GFN1-xTB (tight binding) predicts that trigonal TiSi$_{3}$C$_{4}$ (space group P3m1) has a volume per atom of 11.3 Å³/atom.
WC gives rock-salt LiF (-2% biaxial strain in the (111) plane) a volume per atom of 8.1 Å³/atom. Measurements on unstrained LiF (Fm-3m) find a volume of 8.17 Å³/atom (diffraction).
r²SCAN predicts that antifluorite Li$_{2}$Se (space group Fm$\bar{3}$m) (-1.6% uniaxial strain along [001]) has a volume per atom of 17.7 Å³/atom. Experimentally, unstrained Li2Se (Fm-3m) has a volume of 18.05 Å³/atom (diffraction).
PET-MAD-S 1.6 (machine-learned potential) predicts that tetragonal TaMo$_{2}$ intermetallic (space group I4/mmm) has a volume per atom of 16.4 Å³/atom.
LDA gives omega-phase Ti (at 12 GPa) a volume per atom of 14.6 Å³/atom. Experiment gives Ti (P63/mmc) at ambient pressure a volume of 17.66 Å³/atom (diffraction).
GFN1-xTB (tight binding) predicts that zinc-blende AlP (space group F-43m) has a volume per atom of 21.5 Å³/atom.
GGA-PBEsol gives calcite CaCO$_{3}$ (+1.5% uniaxial strain along [0001]) a volume per atom of 12.3 Å³/atom. As measured, unstrained CaCO3 (R-3c) has a volume of 12.14 Å³/atom (diffraction).
PET-MAD-S 1.6 (machine-learned potential) gives rhombohedral ordered Ga$_{0.5}$In$_{0.5}$N (space group R$\bar{3}$m) a volume per atom of 11.0 Å³/atom.
LDA predicts that H2CdO2 (space group P-3m1) (-2.4% biaxial strain in the (0001) plane) has a volume per atom of 9.0 Å³/atom. In experiments on unstrained H2CdO2 (Cm), the volume is 9.85 Å³/atom (diffraction).
LDA gives rhombohedral ordered InP$_{0.5}$Sb$_{0.5}$ (space group R$\bar{3}$m) a volume per atom of 23.3 Å³/atom.
GGA-PBEsol predicts that tetragonal ordered Mg$_{0.25}$Zn$_{0.75}$Te (space group I$\bar{4}$2m) has a volume per atom of 29.3 Å³/atom.
revPBE predicts that tetragonal AlB$_{2}$N$_{3}$ (space group I$\bar{4}$m2) has a volume per atom of 7.5 Å³/atom.
SCAN predicts that α-GeTe (space group R3m) (at 0.5 GPa) has a volume per atom of 26.3 Å³/atom. When GeTe (Fm-3m) at ambient pressure is measured, the volume is 26.81 Å³/atom (diffraction).
SCAN predicts that ZnO (space group F-43m) has a volume per atom of 11.8 Å³/atom. Experiment gives ZnO (P63mc) a volume of 11.90 Å³/atom (298 K, diffraction).
GGA-PBEsol predicts that AlB2-type HfB$_{2}$ (space group P6/mmm) has a volume per atom of 9.8 Å³/atom. In the lab, HfB2 (P6/mmm) shows a volume of 9.90 Å³/atom (diffraction).
r²SCAN predicts that hexagonal ruthenium niobium nitride (RuNbN$_{2}$) (space group P$\bar{6}$m2) has a volume per atom of 10.5 Å³/atom.
GGA-PBEsol predicts that cubic SrF$_{2}$ (at 3 GPa) has a volume per atom of 15.3 Å³/atom. In the lab, SrF2 (Fm-3m) at ambient pressure shows a volume of 16.26 Å³/atom (diffraction).
LDA predicts that 3C-SiC has a volume per atom of 10.2 Å³/atom. Measurements on it find a volume of 10.35 Å³/atom (diffraction).
r²SCAN predicts that tetragonal CsO$_{2}$ has a volume per atom of 23.0 Å³/atom. In the lab, it shows a volume of 24.55 Å³/atom (diffraction).
PET-OMAD-S (machine-learned potential) predicts that rock-salt LaS (space group Fm-3m) (at 2 GPa) has a volume per atom of 24.0 Å³/atom. Experimentally, LaS (Fm-3m) at ambient pressure has a volume of 25.08 Å³/atom (diffraction).
GGA-PBE predicts that tetragonal Al$_{3}$PSb$_{2}$ (space group I$\bar{4}$m2) has a volume per atom of 26.8 Å³/atom.
GGA-PBE predicts that trigonal ordered Ge$_{0.25}$Si$_{0.75}$ (space group P3m1) (-1% biaxial strain in the (0001) plane) has a volume per atom of 20.9 Å³/atom.
GGA-PBEsol gives tetragonal Pt$_{2}$Si a volume per atom of 15.3 Å³/atom. In the lab, it shows a volume of 15.49 Å³/atom (diffraction).
GGA-PBEsol gives tetragonal ordered Ga$_{0.5}$Al$_{0.5}$Sb (space group P$\bar{4}$m2) a volume per atom of 28.9 Å³/atom.